Compound  Symmetry  Case  experiment  Theory  Remark  Result
trigonal V4Cu2O9  P-3c1  -  -  DFT (r2SCAN)  -  magnetic moment per atom 0.27 Bohr magnetons per atom
monoclinic Al2GaInN4  Cm  -  -  HSE06@PBE  -  calculated Eg 2.93 eV
monoclinic Al8C3Sn3  C2/m  at a pressure of 2.5 GPa  -  DFT (PBE)  doubtful  DOS within ~0.4 eV of EF 0.251 states/eV per atom
rhombohedral B2NP  R3m  -  -  DFT (LDA)  -  modulus of rigidity (Hill average) 199.9 GPa; isotropic Young's modulus in the Voigt–Reuss–Hill (VRH) scheme 464.3 GPa; second-order elastic constant C11 469.2 GPa; second-order elastic constant C12 94.67 GPa; second-order elastic constant C13 77.53 GPa
TiNbI8  C2  -  -  MACE-MPA-0+D3(BJ) (machine-learned potential)  -  formation energy -0.97 eV atom⁻¹
tetragonal CoLa2O4  I4/mmm  -  -  PET-OMat-S (machine-learned potential)  -  bulk modulus B0 102 GPa
orthorhombic NiSrOTe  Cmcm  at a pressure of 2 GPa  -  DFT (PBEsol)  -  volume 19.8 Å^3/atom
triclinic InScGeSiO7  P1  -  -  MACE-MPA-0 (machine-learned potential)  -  volume 12.7 Å^3/atom
Bi3AlN4  P-43m  on the lattice of Y3AlN4  -  DFT (PBE)  -  average nearest-neighbor distance ⟨dNN⟩ 2.038 Å; mean distance d_avg of the 4 nearest atoms from the Bi site 2.318 Å
tetragonal NbTiPb2O6  P4/mmm  -  -  AM05  doubtful: it includes the strain energy of another functional's geometry  formation energy -2.22 eV atom⁻¹
orthorhombic ZnCdSSe  Pmm2  -  -  SevenNet-l3i5 (machine-learned potential)  -  volume 24.8 Å^3/atom
orthorhombic AlInPSb  Pmm2  -3% axial strain along [001] at fixed cross-section  -  DFT (PBEsol)  without LO-TO splitting  top zone-centre optical mode 386 cm⁻¹
NbSI2  -  sheet  -  AM05  -  E_vac − E_CBM 4.48 eV
monoclinic ZnMgSi2N4  Pc  +2.4% [010] uniaxial strain  -  RPBE  -  calculated smallest direct gap 3.916 eV
cubic perovskite cesium thallium trichloride  Fm-3m  -  -  DFT (LDA)  -  lattice parameter a 10.81 Å; D_calc 4.664 g/cc; average nearest-neighbor distance ⟨dNN⟩ 2.852 Å; shortest Cs nearest-neighbour distance 3.824 Å; distance from Cs to its farthest first-shell neighbor 3.824 Å
HfNbC2  P4/mmm  -  -  DFT (PBE)  -  min. optical phonon freq. at Γ (imag. as negative) 185.4 cm⁻¹
monoclinic SnSi4Ge5  Cm  -  -  DFT (PBEsol)  -  lattice parameter a 13.22 Å; unit cell dimension b 3.994 Å; lattice parameter c 9.776 Å; D_calc 4.388 g/cc; average nearest-neighbor distance ⟨dNN⟩ 2.415 Å; conventional-cell β 119.4 °
monoclinic MoWSe2Te2  Cm  -  -  rev-vdW-DF2  -  calculated smallest direct gap 0.969 eV
alpha-gallium nitride  -  -  highest zone-centre phonon = 692 cm⁻¹ (300 K, inelastic x-ray scattering)  GFN1-xTB (tight binding)  without LO-TO splitting  top zone-centre optical mode 461 cm⁻¹
trigonal SnSi4C5  P3m1  under biaxial strain of -2.4% in the (0001) plane  -  DFT (PBE)  -  volume 11.2 Å^3/atom
orthorhombic SnGe3Si2N8  Imm2  -  -  SCAN  doubtful  hole effective mass (harmonic mean over directions) 0.913 m₀
trigonal Ti3GeO8  P3m1  under biaxial strain of +2% in the (11-20) plane  -  DFT (PBEsol)  -  (11-20) out-of-plane strain -2.678 %
hexagonal lanthanum chloride  P63/m  biaxially strained by -2.4% in the (0001) plane, cell otherwise fixed  unstrained LaCl3 (P63/m): band gap = 7.0 eV  HSE06@PBE  -  calculated smallest direct gap 6.875 eV
CaPbSn2O6  P4mm  -  -  DFT (PBEsol)  -  D_calc 7.134 g/cc; average nearest-neighbor distance ⟨dNN⟩ 2.120 Å; lattice parameter a 4.047 Å; lattice parameter c 8.255 Å; mean distance d_avg of the 6 nearest atoms from the Sn site 2.047 Å
tetragonal MnTl2F4  P4122  -  -  PBE+U  -  lattice parameter a 7.715 Å; lattice parameter c 9.737 Å
ThZn2  P6/mmm  -  -  DFT (PBEsol)  -  second-order elastic constant C33 87.92 GPa; second-order elastic constant C44 42.46 GPa; Poisson's ratio (Voigt–Reuss–Hill average) 0.298; polycrystalline longitudinal sound velocity 3.771 km/s; vt (polycrystal) 2.021 km/s; Debye temperature derived from elastic moduli 245.1 K
tetragonal ZrTiCa2O6  P4/mmm  at a pressure of 8 GPa  -  PET-OMAD-S+D3(BJ) (machine-learned potential)  -  volume 11.8 Å^3/atom
α-PbO2-type magnesium hydride  -  -  MgH2 (P42/mnm): volume = 10.27 Å³/atom (diffraction)  SevenNet-l3i5 (machine-learned potential)  -  volume 10.0 Å^3/atom
monoclinic Al5Cu3  Pm  biaxially strained by -3.6% in the (001) plane, cell otherwise fixed  -  DFT (PBE)  -  average nearest-neighbor distance ⟨dNN⟩ 2.565 Å; shortest Al nearest-neighbour distance 2.543 Å; distance from Al to its farthest first-shell neighbor 2.914 Å
HfTiO4  Pmc21  -  -  hybrid DFT (HSE06)  -  calculated smallest direct gap 4.635 eV
cubic AlInPt  F-43m  under biaxial strain of +2.4% in the (001) plane  -  DFT (r2SCAN)  -  DOS within ~0.2 eV of EF 0.373 states/eV per atom; average electron speed at the Fermi level 11.04 10⁵ m/s; strain energy per atom 9.390 meV atom⁻¹; mean in-plane normal stress in the tension-positive convention 3.363 GPa
In4AuAlAs5P  Cm  on the lattice of In4GaAlAs5P  -  DFT (PBE)  -  average nearest-neighbor distance ⟨dNN⟩ 2.551 Å; mean distance d_avg of the 4 nearest atoms from the Au site 2.530 Å